Formula; Symmetry; Case; Functional; Result; measured
AuInTe2; P1, No. 1; +0.8% biaxial strain in the (001) plane; DFT (PBEsol); theoretical minimum vertical band gap 0.638 eV; -
BeS; P42/mnm, No. 136; +1.5% biaxial strain in the (001) plane; hybrid DFT (HSE06); theoretical minimum vertical band gap 5.058 eV; -
Mo3S5Se; P3m1; -; HSE06+D3(BJ); "theoretical minimum vertical band gap 1.787 eV; harmonic average of the effective mass of holes over crystal directions 0.690 m0"; -
Ba4Ge3O10; I4/mmm; -; DFT (PBEsol); theoretical minimum vertical band gap 0.836 eV; -
NaScO2; P63/mmc, No. 194; -; hybrid DFT (HSE06); theoretical minimum vertical band gap 6.324 eV; -
InTaO4; Cmmm, No. 65; +4.5% biaxial strain in the (001) plane, other dimensions held; DD-RSH-CAM; theoretical minimum vertical band gap 4.662 eV; -
cubic InN; -; -1% uniaxial strain along [110]; LAK; theoretical minimum vertical band gap 0.162 eV; unstrained InN (zincblende, F-43m): band gap 0.61 eV (direct)
hexagonal WSi2; P6422, No. 181; -; hybrid DFT (HSE06); theoretical minimum vertical band gap 1.151 eV; -
KSnS3; P-1, No. 2; -4.5% biaxial strain in the (001) plane, other dimensions held; hybrid DFT (HSE06); theoretical minimum vertical band gap 2.730 eV; -
Si4GeSn3; Pmm2, No. 25; -; hybrid DFT (HSE06); "theoretical minimum vertical band gap 0.502 eV; Hill-averaged shear modulus GH 45.73 GPa; polycrystalline Young's modulus (Hill) 112.3 GPa; isotropic Poisson ratio (VRH) 0.228; calculated Vickers hardness (empirical relation) 6.905 GPa; longitudinal sound velocity vl (polycrystalline) 5.419 km s⁻¹"; -
Rb2Hg2TeSe; C2/m, No. 12; -; DFT (PBEsol); theoretical minimum vertical band gap 1.767 eV; -
Mg3SSe2; Immm, No. 71; -; DFT (r2SCAN); theoretical minimum vertical band gap 2.665 eV; -
BaSr2Zn3O6; C2; at 4.5 GPa; DD-r²SCANH; theoretical minimum vertical band gap 5.235 eV; -
MgTiF6; Fm-3m; on the lattice of MgZrF6; HISS; theoretical minimum vertical band gap 7.606 eV; -
B2NP; P-4m2, No. 115; at 4 GPa; hybrid DFT (HSE06); theoretical minimum vertical band gap 1.401 eV; -
GaSbO4; C2/m, No. 12; -; DFT (r2SCAN); theoretical minimum vertical band gap 2.378 eV; -
In3Ga2P2Sb3; R3m, No. 160; -; HSE03+SOC; theoretical minimum vertical band gap 0.201 eV; -
Cs2BaCd2Se4; C2/m; -; hybrid DFT (HSE06); theoretical minimum vertical band gap 2.404 eV; -
GaAl3N4; P-4m2, No. 115; -2.4% biaxial strain in the (001) plane; sX-LDA; theoretical minimum vertical band gap 4.425 eV; Al0.75Ga0.25N (alloy, wurtzite, P63mc): band gap 5.25 eV (film, 300 K, deep-UV photoluminescence)
Sc5Ga3N8; R-3m, No. 166; on the lattice of Sc5Al3N8; BEEF-vdW; theoretical minimum vertical band gap 1.557 eV; -
Mg7HgO8; R-3m, No. 166; -; DFT (r2SCAN); theoretical minimum vertical band gap 1.759 eV; -
SrBaPCl; P3m1, No. 156; -; TPSSh; theoretical minimum vertical band gap 2.467 eV; -
B2Al4P5As; P3m1, No. 156; -; B3PW91; theoretical minimum vertical band gap 1.867 eV; -
NaAlTe2; P-3m1; -; r²SCAN+D3(BJ); theoretical minimum vertical band gap 1.565 eV; -
BaPdF6; Fm-3m, No. 225; -; HLE17; theoretical minimum vertical band gap 2.534 eV; -
MgCd4S3Te2; R3m; on the lattice of MgZn4S3Te2; hybrid DFT (HSE06); theoretical minimum vertical band gap 1.173 eV; -
YLuAl2O6; R-3, No. 148; on the lattice of YScAl2O6; DFT-LDA; theoretical minimum vertical band gap 4.516 eV; -
Cs2Y2MgCdSe6; Amm2, No. 38; on the lattice of Cs2Y2MgZnSe6; r²SCAN0; theoretical minimum vertical band gap 4.334 eV; -
Cd4HgTe5; R3m, No. 160; -; WC; theoretical minimum vertical band gap 0.439 eV; Cd4HgTe5 (alloy, F-43m): band gap 1.05 eV (300 K, optical transmission)
Li2O; Fm-3m, No. 225; -; r²SCAN+rVV10; theoretical minimum vertical band gap 6.325 eV; -
PbCd3S4; Cm, No. 8; +3% biaxial strain in the (100) plane, other dimensions held; DFT (PBEsol); theoretical minimum vertical band gap 1.591 eV; -
CuIn2AsSe2; I-4m2, No. 119; -3% biaxial strain in the (001) plane; B1WC; theoretical minimum vertical band gap 0.434 eV; -